Calculations on the (11-20) surface of ScCuS2 (P3m1) (9.3 Å film) with DFT (PBEsol) yield an average distance from each atom to its closest neighbor of 2.296 angstrom, a geometric slab thickness excluding atomic radii of 7.652 angstrom and a closest atom–atom distance of 2.199 angstrom.
Calculations on a neutral Ca-on-Sc antisite defect (Ca$_{Sc}$) in CaScPt$_4$ (F-43m, no. 216) (24-atom cell, from the pure elements) with SCAN (remark: doubtful: it includes the strain energy of another functional's geometry) yield an E$_f$ of 0.00 eV.
Calculations on a neutral Ge vacancy defect (Vac$_{Ge}$) in phenacite-type Ge$_3$N$_4$ (28-atom cell) with DFT (PBE) yield a mean outward displacement of first-shell atoms from the defect site of 0.024 angstrom and a max. displacement of host atoms of 0.358 angstrom.
Calculations on Mn3O4 (I41/amd) with DFT (PBE) (remark: not the ground state) yield a largest on-site spin moment of 3.783 μB. When Mn3O4 (I41/amd) is measured, the ordered moment is 4.2 μB (give or take 0.1, for Mn²⁺ on the tetrahedral site, the largest, at 10 K, by neutron diffraction, on a powder of the natural mineral).
Calculations on ScBiO$_2$Se (Cmcm, no. 63) with DFT (PBEsol) yield a mean atomic volume of 16.6 A^3/atom.
With DFT-LDA, we obtain for SnPtS4 (P2/m) a harmonic average of the effective mass of holes over crystal directions of 0.463 m_e.
With DFT (PBE), we obtain for BeSnAs$_2$ (R3m, no. 160) a lowest Γ-point phonon frequency excluding acoustic modes (imaginary reported as negative) of 59.32 cm^-1.
Calculations on the (010) surface plane of PtZnGa$_2$Al$_2$ (R3m, no. 160) (8.4 Å film) with PW91 yield a density of states N(E) averaged over approximately E$_F$ ± 0.2 eV of 0.474 states/eV per atom.
With AM05, we obtain for the (11-20) surface plane of ordered In$_{0.5}$Ga$_{0.5}$P (P3m1, no. 156) (6.1 Å film) a CBM depth below vacuum of 4.22 eV.
With PBE+D3(BJ), we obtain for the (001) surface plane of MgSn$_2$O$_5$ (Cmcm, no. 63) (5.1 Å film) (remark: doubtful: it includes the strain energy of another functional's geometry) a specific surface energy of 1.97 J/m^2.
With DFT (PBE), we obtain for a neutral Ge vacancy defect (Vac$_{Ge}$) in GeSi$_2$C$_2$Sn (P3m1, no. 156) (24-atom cell) a density of states N(E) averaged over approximately E$_F$ ± 0.4 eV of 0.179 states/eV per atom.
With r2SCAN meta-GGA, we obtain for a neutral O vacancy defect (Vac$_{O}$) (next to 2 Mg and 2 Zr) in Mg$_2$ZrO$_4$ (Imma, no. 74) (28-atom cell, from the pure elements) (remark: doubtful: it includes the strain energy of another functional's geometry) an E$_f$ of 7.21 eV.
Calculations on Co4PdPtNi8 (P2/m) with DFT (PBEsol) yield a magnetization M of 0.91 Bohr magnetons per atom.
Calculations on a sheet of Zr8S12TeSe3 with DFT (PBE) (remark: doubtful: it includes the strain energy of another functional's geometry) yield an alloy formation energy referenced to the corresponding Zr$_2$S$_3$Se and Zr$_2$S$_3$Te sheets of 0.434 meV/atom.
Calculations on BiSbSe$_2$Te (C2/m, no. 12) with PBE+D3(BJ) yield a mean layer spacing of 9.605 angstrom.
With DFT (PBE), we obtain for the (100) surface plane of NbAsP (C2/m, no. 12) (4.0 Å film) a work function Φ of 4.37 eV.